Simulation summary

We ran HSE06@PBE on forsterite (Mg2SiO4) (Pnma) and found that its theoretical Eg (direct) is 6.725 eV. In experiments on it, the band gap is 7.8 eV (forsterite). When Ga2Al4As3Sb3 (Cm) is calculated with PET-OMAD-S (machine-learned potential), the compression modulus is 56 GPa. We ran rev-vdW-DF2 on Ge2NBr (Pmn21) and found that its theoretical Eg (direct) is 1.059 eV. When La2RuVO6 (P4/mmm) (under an applied pressure of 7.5 GPa) is calculated with DFT (PBE), the theoretical band gap is 0.00 eV. When Sn5Ge (Cm) ((010) biaxial strain, ε = +1.2%) is calculated with PET-MAD-S 1.6 (machine-learned potential), the volume is 33.8 A^3/atom. When Mn5FeSn2 (Amm2) (-1% strain applied along the [010] axis) is calculated with PET-OMat-S (machine-learned potential), the E_strain is 0.941 meV atom⁻¹ and the stress along the uniaxial loading direction (positive for tension) is -2.237 GPa. When orthorhombic AgF2 (+3% biaxial strain in (001), no Poisson relaxation) is calculated with r2SCAN+D3(BJ), the theoretical band gap is 0.00 eV. Experimentally, unstrained AgF2 (alpha-AgF2, Pbca) has a band gap of 2.2 eV (ceramic, spectroscopic ellipsometry). We ran RPBE on Sr2HfSnO6 (I4/m) and found that its theoretical band gap is 4.36 eV. We ran DFT (PBEsol) on TiSi2O6 (C222) (under an applied pressure of 2 GPa) (remark: doubtful) and found that its electron effective mass m* is 2.65 mₑ. When Ca2PtZn (Amm2) (-0.8% strain applied along the [010] axis) is calculated with DFT (PBE), the volume is 24.8 A^3/atom. We ran DFT (PBEsol) on CrNbS4 (Cmmm) (+1% strain applied along the [001] axis) and found that its theoretical band gap is 0.00 eV. We ran DFT (PBE) on CoAg2Al2 (R-3m) (ISPIN = 1) and found that its density of states within about 0.4 eV of the Fermi energy is 0.588 states/eV per atom and its energy relative to the ferromagnetically initialized state is 17.97 meV per Co atom. We ran DFT (PBE) on W3MoB8 (P3m1) ([11-20], [1-100] shear strain component = +3.38%) and found that its average nearest-neighbor distance is 1.929 Å, its shortest bond length from W to its first coordination sphere is 2.216 Å and its longest W bond length in the first coordination shell is 2.399 Å. When CeAl4 (I4/mmm) is calculated with DFT (PBEsol), the magnetic moment per atom is 0.13 μ_B/atom. We ran DFT (PBE) on L11 CoPt (R-3m) (in the ferromagnetic phase) and found that its density of states within about 0.4 eV of the Fermi energy is 1.094 states/eV per atom, its DOS spin polarization near EF is -61.91 % and its largest atomic spin magnetic moment is 1.899 Bohr magnetons. In experiments on CoPt (CuAuI type, P4/mmm), the ordered moment is 1.6 μB (for Co, atomically ordered). When ThSi (P63/mmc) (+3% strain applied along the [0001] axis) is calculated with r2SCAN meta-GGA, the theoretical band gap is 0.00 eV. When CrMn2Sn (Fm-3m) (using the WMn2Sn cell parameters) is calculated with DFT (PBE) (remark: doubtful: the cells may be in different spin or electronic states, so their differences needn't come from the stated change), the density of states within about 0.2 eV of the Fermi energy is 1.662 states/eV per atom, the avg. Fermi velocity vF is 1.942 10⁵ m/s, the DOS spin polarization near EF is -51.81 % and the largest atomic spin magnetic moment is 2.684 Bohr magnetons. When Pb2Hg2S3Se (P3m1) (under an applied pressure of 3 GPa) is calculated with HSE06@PBE (remark: doubtful: the step to a band edge, which was taken from another method's bands, may not hold here), the theoretical band gap is 1.13 eV. We ran PET-OMat-S (machine-learned potential) on WZrSe4 (P3m1) (remark: doubtful: it includes the strain energy of another functional's geometry) and found that its formation energy from the elements is -0.74 eV/atom. When Sn4S5Se3 (Pm) (Pm order with 33% unlike pairs) is calculated with r2SCAN+D3(BJ), the volume is 24.2 A^3/atom. We ran r2SCAN meta-GGA on CsCa4AsO3 (P-6m2) and found that its density is 3.037 g/cc, its average nearest-neighbor distance is 2.405 Å, its length of lattice vector a is 7.424 Å, its unit-cell edge length c is 4.767 Å and its ⟨d⟩ from the Cs site to its 12 NNs is 3.234 Å. When TiZr2O6 (Immm) (under an applied pressure of 3 GPa) is calculated with r2SCAN meta-GGA, the theoretical Eg (direct) is 2.197 eV. We ran PBE+D3(BJ) on AlB5P6 (Amm2) (at 1.5 GPa) and found that its length of lattice vector a is 6.545 Å, its unit cell dimension b is 3.268 Å, its unit-cell edge length c is 17.47 Å, its density is 2.372 g/cc, its average nearest-neighbor distance is 1.878 Å and its shortest bond length from B to its first coordination sphere is 1.781 Å. When Zr2OsCu (P4/mmm) (-0.8% strain applied along the [110] axis) is calculated with DFT (PBE), the volume is 17.6 A^3/atom.